1. wurtzite CdS in P63mc, no. 186: PBEsol on HSE06 bands with spin–orbit coupling directionally averaged electron mobility at 300 K 384.3 cm²/Vs, μ_n (⊥ c, T = 300 K) 386.9 cm²/Vs, electron mobility along the c axis at 300 K 379.1 cm²/Vs, μ_h (300 K, directional average) 23.76 cm²/Vs, hole drift mobility μ_p (⊥ c, T = 300 K) 25.83 cm²/Vs, hole drift mobility μ_p (∥ c, T = 300 K) 19.62 cm²/Vs [experiment: electron mobility = 250 cm²/(V s) (295 K), electron mobility = 265 cm²/(V s) (in the basal plane, 295 K, drift mobility, time of flight), electron mobility = 0.03 m²/(V s), or 300 cm²/(V s) (300 K, drift mobility, intrinsic), hole mobility = 50 cm²/(V s) (hexagonal, 300 K, highest reported), hole mobility = 15 cm²/(V s) (in the basal plane, 295 K, drift mobility, time of flight)]
2. Br6 F3 La2 Y1 in C2/m, no. 12: rVV10 formation enthalpy -2.89 eV atom⁻¹
3. As1 Pt1 Sr1 in P-6m2, no. 187: PBEsol formation enthalpy -1.01 eV atom⁻¹
4. Ag1 N1 Ti2 Zr1 in P4/mmm, no. 123, uniaxial strain ε = -1% along [110]: HSE06 average DOS within approximately ±0.2 eV of the Fermi level 0.464 states/eV per atom, strain energy 1.229 meV atom⁻¹, uniaxial stress (+ tensile, − compressive) -2.720 GPa
5. Ba1 Cu2 O2 in I41/amd, no. 141: PBEsol average volume per atom 16.0 Å³/atom [experiment: volume = 16.48 Å³/atom (diffraction)]
6. SrPt2GaAl in I-4m2: HSE06 average DOS within approximately ±0.2 eV of the Fermi level 0.398 states/eV per atom
7. Ca1 Pb2 Sn1 Te4 in P2/m, no. 10, uniaxial strain ∥ [001]: +2.4%, transverse dimensions constant: WC strain energy 4.254 meV atom⁻¹, uniaxial stress (+ tensile, − compressive) 1.715 GPa
8. Cd2 In1 N1 in P63/mmc, no. 194: PET-MAD-S 1.6 (machine-learned potential) (remark: without LO-TO splitting) highest-frequency Γ mode without LO–TO splitting 367 1/cm